GGA-PBEsol run on MoAs [I41md], (110) slab, 7.1 Å film finished: surface energy γ = 1.82 J/m2
PBE+D2 run on hexagonal GeSb2Te4 [R-3m], sheet, 2 layers finished: conduction band minimum below the vacuum level = 4.16 eV
LDA run on Ag3Sb [Pmmn], Si substituting for Sb, under +2% of biaxial strain in the (010) plane, 25% Si finished: D(E) averaged from about 0.4 eV below to about 0.4 eV above E_F = 0.265 states/eV per atom
LDA run on ordered W0.5Mo0.5S2 [Cm], atomically thin sheet, 1 layer (remark: doubtful: it includes the strain energy of another functional's geometry) finished: E_form = -1.02 eV atom⁻¹
MACE-MPA-0 (machine-learned potential) run on MgO [I4/mmm], neutral Mg vacancy, under -1.2% of biaxial strain in the (001) plane, 32-atom cell, Mg-rich finished: E_f = 6.95 eV
rev-vdW-DF2 run on ordered Ge0.25Si0.75 [Imm2], (010) slab, 12.8 Å film, hydrogen-capped finished: conduction band minimum below the vacuum level = 3.79 eV
HSEsol run on ordered ZnS0.8Te0.2 [I-4m2], (100) slab, 7.8 Å film finished: ionization potential = 5.62 eV
GGA-PBE run on BaSr2Co3O6 [C2] (remark: doubtful: it includes the strain energy of another functional's geometry) finished: mixing energy relative to BaCoO2 and SrCoO2 in the P3121 structure = 0.116 meV per atom
PBE0@PBE run on ordered AlP0.5Sb0.5 [R3m], (11-20) slab, 8.3 Å film finished: computed minimum direct band gap = 2.563 eV
GGA-PBEsol run on Sc2Pt3Si2 [Pbam] finished: D(E) averaged from about 0.4 eV below to about 0.4 eV above E_F = 0.224 states/eV per atom
r²SCAN run on Cu2NF [P-4m2], C incorporated on the N sublattice, 25% C finished: D(E) averaged from about 0.4 eV below to about 0.4 eV above E_F = 0.314 states/eV per atom
GGA-PBE run on Nb2CN [P4/mmm], (110) slab, 6.6 Å film finished: D(E) averaged from about 0.2 eV below to about 0.2 eV above E_F = 0.530 states/eV per atom
r²SCAN+rVV10 run on ordered Mg0.2Hg0.8Te [I-4m2], (100) slab, 4.6 Å film finished: ionization potential = 5.33 eV
r²SCAN run on ThPb [R-3m], (11-20) slab, 3.5 Å film finished: surface energy γ = 0.93 J/m2
GGA-PBEsol run on cubic Na3PS4 finished: cell volume per atom = 20.7 Å³ per atom [measured: Na3PS4 (P-421c): volume = 21.44 Å³/atom (300 K, diffraction)]
r²SCAN run on pyrite-type HAlO2, F incorporated on the O sublattice, 1 in 16 finished: lattice parameter a = 4.868 Å, d_avg (doped site to nearest atom) = 1.532 Å, ΔV/V (per-atom volumes) = 7.132 %
GGA-PBEsol run on Li2H2SeO5 [P21] finished: average distance from Se to its 4 nearest neighbors = 1.663 Å
PET-OMAD-S (machine-learned potential) run on HgGa2Te4 [I-42m] finished: elastic modulus C44 = 17.46 GPa, ν_H = 0.329, polycrystalline longitudinal sound velocity = 2.806 km/s, polycrystalline shear wave velocity = 1.416 km/s, Debye temperature from elastic constants = 150.6 K
GGA-PBEsol run on Cu3Au-type MnPt3, (111) slab, 8.9 Å film finished: spin polarization near the Fermi level = 4.82 %, maximum site-projected spin moment = 3.917 μ_B
PET-OMAD-S (machine-learned potential) run on ZrPtSi2 [Pmn21], (100) slab, 8.1 Å film finished: surface energy γ = 1.40 J/m2
r²SCAN run on LiPt7 [Fm-3m] finished: D(E) averaged from about 0.4 eV below to about 0.4 eV above E_F = 0.952 states/eV per atom
GGA-PBE run on NiFe [R-3m] finished: D(E) averaged from about 0.2 eV below to about 0.2 eV above E_F = 0.903 states/eV per atom, mean Fermi speed = 3.445 10⁵ m/s, spin polarization near the Fermi level = -61.98 %, maximum site-projected spin moment = 2.548 μ_B [measured: Fe0.5Ni0.5 (alloy, Fm-3m): ordered moment = 2.54 μB (single crystal, for Fe, 300 K, disordered, neutron scattering)]
LDA run on ordered Cd0.8Zn0.2Te [Imm2], (100) slab, 4.6 Å film finished: conduction band minimum below the vacuum level = 3.41 eV
MACE-MPA-0 (machine-learned potential) run on W2Mo2Se6TeS, sheet finished: E_form = -0.61 eV atom⁻¹
PET-MAD-S 1.6 (machine-learned potential) run on YTh3 [Pm-3m] finished: polycrystalline shear wave velocity = 1.509 km/s, Debye temperature from elastic constants = 157.6 K
LDA run on rock-salt HfC [Fm-3m], Nb substituting for Hf, 6.25% Nb finished: lattice parameter a = 4.568 Å, mean dopant-site bond length (CN = 6) = 2.254 Å, ΔV/V (per-atom volumes) = -0.670 %
HSE run on GaSe, neutral Se-site vacancy in a sheet, 36-atom cell (remark: doubtful) finished: ionization potential = 5.80 eV
r²SCAN+rVV10 run on fcc ScH2, (110) slab, 10.0 Å film finished: E_vac − E_F = 2.15 eV
MACE-MPA-0 (machine-learned potential) run on ilmenite-type ZnTiO3 [R-3], (0001) slab, 9.2 Å film finished: surface energy γ = 0.63 J/m2
PW91 run on NiCuAl2 [P4/mmm], (110) slab, 6.2 Å film (remark: doubtful: it includes the strain energy of another functional's geometry) finished: surface energy γ = 1.20 J/m2
GGA-PBEsol run on aurostibite (AuSb2), (001) slab, 13.6 Å film finished: E_vac − E_F = 4.33 eV
GGA-PBE run on Ti6AlTlN2 [Fm-3m] finished: B_0 = 160 GPa